Computed values

ordered GaTe₀.₅Se₀.₅ in P6̄m2, under 1 GPa pressure by r2SCAN -> calculated band gap 0.57 eV [measured: GaTe0.5Se0.5 (alloy, monoclinic, C2/m): band gap = 1.8 eV (nanostructure, photoluminescence)]
PdAg2Sn in Fm-3m, on the lattice of PdNi2Sn by LDA -> calculated band gap 0.00 eV
HfPtS2Se2 in Imm2 by HSE06 -> calculated band gap 1.03 eV
BAl₂P₂As in Imm2 by HSE06@PBE -> calculated band gap 1.61 eV
zabuyelite (Li2CO3) in C2/c, -1.5% biaxial strain in the (100) plane by HSE06@PBE -> calculated band gap 7.23 eV [measured: unstrained Li2CO3 (C2/c): optical gap = 7.5 eV (roughly, between 7.1 and 7.6 eV by the onset's assumed shape, at 295 K, by reflection electron energy loss spectroscopy)]
ordered Ge₀.₂₅Si₀.₇₅ in P4̄m2 by GW (G0W0 from LDA) -> calculated band gap 0.89 eV
ordered Ba₀.₅Sr₀.₅ZrO₃ in Amm2, (001)-plane biaxial strain: +3% by HSE06@PBE -> calculated band gap 4.78 eV
NbMo₂S₃Se₃ in P3m1, (0001)-plane biaxial strain: +2.25% by GFN1-xTB (tight binding) (remark: doubtful: it relaxed to a cell whose proportions differ from the given one's by over 8%) -> calculated band gap 0.00 eV
NaGe₂N₃ in Cmc2₁, [010] axis strained uniaxially by -1.5% by HSE06@PBE -> calculated band gap 3.68 eV
AlB₂N₃ in Cmc2₁ by GW (G0W0 from PBEsol) -> calculated band gap 5.96 eV
SnSi₄C in P3m1 by PBEsol -> calculated band gap 0.00 eV
Bi₄NO₄Br in C2/m, [010] axis strained uniaxially by -3% by PBEsol -> calculated band gap 0.62 eV
YTaO₄ in P4̄m2 by r2SCAN -> calculated band gap 2.83 eV [measured: YTaO4 (P2/c): optical gap = 5.1 eV (at an unstated temperature, from absorption and luminescence, on a powder)]
ordered HfSnSe₀.₅S₃.₅ in P1, (001)-plane biaxial strain: +1.5% by GW (G0W0 from PBEsol) (remark: doubtful: the step to a band edge, which was taken from another method's bands, may not hold here) -> calculated band gap 0.49 eV
Nb₂WCrN₂ in P4mm by PBEsol -> calculated band gap 0.00 eV
ZnAuAg₂ in Pmm2 by optB88-vdW -> calculated band gap 0.00 eV
BaAlGe in P6̄m2 by rSCAN -> calculated band gap 0.00 eV [measured: band gap = 0 eV (a metal, no gap)]
Na₄MgTe₂Cl₂ in I4/mmm, [110] axis strained uniaxially by -0.75% by HSE06 (remark: doubtful: the step to a band edge, which was taken from another method's bands, may not hold here) -> calculated band gap 1.40 eV
ordered HfSn₀.₅Si₀.₅O₄ in I4̄m2, (110)-plane biaxial strain: -3% by r2SCAN -> calculated band gap 4.46 eV
TaC in P6₃/mmc, under 3 GPa pressure by PBEsol -> calculated band gap 0.00 eV
Pb₃NiTe₄ in R3m by LDA -> calculated band gap 0.00 eV
GeZrO3 in Pm-3m by PBE0 -> calculated band gap 3.23 eV
Hg2Zn3S4Se in Imm2, +1.5% shear strain between [100] and [010] by PBE -> calculated band gap 0.37 eV
Cd₆Se₅Te in R3, [0001] axis strained uniaxially by +2% by PBE0@PBE -> calculated band gap 2.11 eV